Simulation summary

S1 Se1 W1 (space group R3m), at a pressure of 2 GPa; HSE06@PBE; calculated band gap: 1.1 eV; vs experiment: S1 Se1 W1 (R3m): optical gap 1.77 eV (film, 1 layer, 295 K, micro-photoluminescence peak)
Cd4SnSeTe4 (space group P4mm), on the lattice of Pb4SnSeTe4; rev-vdW-DF2; calculated band gap: 0.0 eV
Mo1 S6 Ta1 W1 (space group P3m1), +0.75% (0001) biaxial strain; vdW-DF-cx; calculated band gap: 0.0 eV
Al3 As1 P1 Sb1 (space group P3m1); GW (G0W0@PBE); calculated band gap: 1.1 eV